HSE06@PBE gives GaAlN2 (I-42d) a calculated minimum direct band gap of 4.237 eV.
HSE06@PBE predicts that ordered Al0.25Ga0.75P (No. 121) has a calculated minimum direct band gap of 2.289 eV.
HSE gives platinum monosulfide (No. 131) (+1% [001] uniaxial strain) a calculated minimum direct band gap of 1.764 eV. In experiments on unstrained PtS (P42/mmc), the optical gap is 0.8 eV (298 K).
HSE gives 3C-silicon carbide (-2% [110] uniaxial strain) a calculated minimum direct band gap of 5.541 eV. As measured, unstrained SiC (3C, F-43m) has a smallest direct gap of 5.8 eV (X5v-X1c critical point transition, assigned with band calculation, reflectivity).
HSEsol predicts that ordered Mg0.5Zn0.5O (No. 115) has a calculated minimum direct band gap of 3.570 eV. As measured, Mg0.5Zn0.5O (alloy, P63mc) has a band gap of 4.5 eV (film).
LDA+U predicts that MgCaO2 (R-3m) has a calculated minimum direct band gap of 4.634 eV.
PBE0@PBE gives AlBaSiH (No. 156) (-0.8% [0001] uniaxial strain) a calculated minimum direct band gap of 2.291 eV.
GW (G0W0@PBE) predicts that antifluorite lithium sulphide has a calculated minimum direct band gap of 6.072 eV.
PBE0 gives rock-salt PbSe (Fm-3m) (-0.5% biaxial strain in the (111) plane) a calculated minimum direct band gap of 1.331 eV. Experimentally, unstrained PbSe (rocksalt, Fm-3m) has a smallest direct gap of 0.29 eV (300 K).
GW (G0W0@PBE) predicts that B1 calcium sulphide (+1% [001] uniaxial strain) has a calculated minimum direct band gap of 4.992 eV. In the lab, unstrained CaS (Fm-3m) shows a smallest direct gap of 5.3 eV.
GGA-PBEsol gives rhombohedral BaTiO3 (R3m) a calculated minimum direct band gap of 2.669 eV. In experiments on BaTiO3 (P4mm), the smallest direct gap is 3.05 eV (298 K, optical absorption).
HSE06@PBE gives Cd2MgS3 (No. 156) a calculated minimum direct band gap of 2.546 eV.